Measurements on CaTiO3 (orthorhombic perovskite, Pnma) find a smallest direct gap of 3.5 eV (Gamma-Gamma, approximate).
Q: What does r²SCAN0 give for cubic perovskite calcium titanate?
A: The theoretical least direct gap is 5.02 eV.

In the lab, BiTaO4 (P-1) shows a band gap of 2.77 eV (powder, UV-visible diffuse reflectance).
Task: estimate the r²SCAN0 result for alpha-bismuth tantalate.
Answer: theoretical least direct gap 5.65 eV

Task: estimate the PBE0 result for KAsSe2 in Cc.
Answer: theoretical least direct gap 3.18 eV

Q: What does DD-r²SCANH give for Ba3Dy2P4S16 in Pbcn (on the r2SCAN structure) (remark: 4f levels left out)?
A: The theoretical least direct gap is 4.10 eV.

Q: What does vdW-DF2 give for CsBiGeS4 in P2_1/c?
A: The theoretical least direct gap is 1.91 eV.

Task: estimate the an optimally tuned hybrid with spin-orbit coupling result for bismuth thiophosphate in Ibca (structure from r2SCAN with the rVV10 vdW correction).
Answer: theoretical least direct gap 2.09 eV

In experiments on Cu4O3 (paramelaconite, I41/amd), the smallest direct gap is 1.37 eV (film, 300 K, UV-Vis-NIR transmission and reflectance).
Q: What does HSE06 hybrid DFT give for Cu4O3 in I41/amd?
A: The theoretical least direct gap is 2.49 eV.

Measurements on Zn2Mo3O8 (P63mc) find a smallest direct gap of 1.9 eV (single crystal, photoelectrochemical photocurrent spectrum).
Q: What does evGW0 give for Zn2Mo3O8 in P6_3mc (r2SCAN+U relaxed structure)?
A: The theoretical least direct gap is 3.12 eV.

Task: estimate the HISS result for BiCdO2Cl in P2_1/m (structure from r2SCAN with the rVV10 vdW correction).
Answer: theoretical least direct gap 4.84 eV

Task: estimate the DD-RSH-CAM with spin-orbit coupling result for platinum diselenide in P-3m1 (r²SCAN-relaxed geometry).
Answer: theoretical least direct gap 1.18 eV

Measurements on SrPbO3 (Pnma) find a band gap of 1.76 eV (optical).
Task: estimate the r²SCAN with spin-orbit coupling result for orthorhombic strontium plumbate (r²SCAN-relaxed geometry).
Answer: theoretical least direct gap 0.99 eV

Task: estimate the r²SCANh result for FeGe(OH)6 in P1.
Answer: theoretical least direct gap 2.76 eV

Q: What does B3LYP give for monoclinic chromium(II) sulfide?
A: The theoretical least direct gap is 2.64 eV.

Q: What does vdW-DF3-opt2 give for CsInTe2 in C2/c?
A: The theoretical least direct gap is 1.33 eV.

Task: estimate the PBE0 result for spinel FeCr2S4 in Fd-3m.
Answer: theoretical least direct gap 2.80 eV

In the lab, PbS (Fm-3m) shows a smallest direct gap of 0.41 eV (rocksalt, 300 K, direct).
Task: estimate the G0W0@HSE06 result for galena (PbS) in Fm-3m (on the r2SCAN+rVV10 structure).
Answer: theoretical least direct gap 1.00 eV

Task: estimate the mTASK result for orthorhombic barium orthosilicate (r²SCAN-relaxed geometry).
Answer: theoretical least direct gap 7.05 eV

Q: What does r2SCAN meta-GGA give for monoclinic cupric oxide?
A: The theoretical least direct gap is 0.82 eV.

Q: What does HSEsol give for langasite-type STGS?
A: The theoretical least direct gap is 5.95 eV.

In the lab, ThOTe (P4/nmm) shows an optical gap of 1.45 eV (at an unstated temperature, by optical absorption, on a single crystal).
Q: What does MS2 give for thorium oxytelluride in P4/nmm?
A: The theoretical least direct gap is 0.16 eV.

In the lab, GeI2 (P-3m1) shows a band gap of 2.59 eV (optical measurement).
Q: What does HSE06, corrected for spin-orbit coupling give for CdI2-type GeI2 in P-3m1?
A: The theoretical least direct gap is 2.75 eV.

Q: What does r²SCANh give for calcite-type gallium borate (r²SCAN-relaxed geometry)?
A: The theoretical least direct gap is 6.02 eV.

Experiment gives EuCdGeS4 (Ama2) a band gap of 2.5 eV (orthorhombic).
Task: estimate the HSE06+D3 result for EuCdGeS4 in Ama2.
Answer: theoretical least direct gap 2.05 eV

In the lab, KTaO3 (Pm-3m) shows a smallest direct gap of 4.35 eV (single crystal, spectroscopic ellipsometry).
Task: estimate the HISS result for cubic potassium tantalate (r²SCAN-relaxed geometry).
Answer: theoretical least direct gap 5.02 eV